[PBEsol] tetragonal Fe2CuCo2NiCdGa (P-4m2, #115), SL with (m, n) = (2, 2): magnetic moment = 1.00 Bohr magnetons per atom
[HSE06] tetragonal Rh3Mg2In (P4/mmm, #123): formation energy per atom = -0.68 eV/atom
[PBEsol] monoclinic YScTa2Ir4Sb4 (P21, #4), SL with (m, n) = (2, 2): average volume per atom = 20.5 Å³/atom
[MVS] orthorhombic HfZrCuAgSn4 (Pmm2, #25), SL with (m, n) = (1, 1): electronic density of states near the Fermi level (within about 0.4 eV) = 0.408 states/eV per atom
[mBEEF] NbFeCo4 (F-43m) (remark: doubtful: it includes the strain energy of another functional's geometry): formation energy per atom = -0.10 eV/atom
[AM05] lime (calcium oxide): average volume per atom = 13.7 Å³/atom; vs observed: volume = 13.97 Å³/atom (293 K, diffraction)
[PBEsol] tetragonal AgPN2 (I-42d, #122): harmonic mean of the directional hole effective masses = 1.284 m0
[PBEsol] orthorhombic LaYScGaC (Pmmm, #47), SL with (m, n) = (3, 3): average volume per atom = 22.0 Å³/atom
[PBEsol] tetragonal Fe6SiGe (P-4m2, #115), SL with (m, n) = (2, 2): bulk modulus B_0 = 183 GPa
[AM05] Sc2Rh4Ni2BC (P4/mmm), 1 + 1 superlattice (remark: doubtful: it includes the strain energy of another functional's geometry): formation energy per atom = -0.57 eV/atom
[HISS] orthorhombic PrNi2In (Pmma, #51): electronic density of states near the Fermi level (within about 0.4 eV) = 0.387 states/eV per atom, spin polarization near the Fermi level = 10.69 %, largest single-site spin moment (m_max) = 1.992 μ_B
[HSE12] orthorhombic TaMoCoRh (Pmmm, #47): calculated band gap = 0.00 eV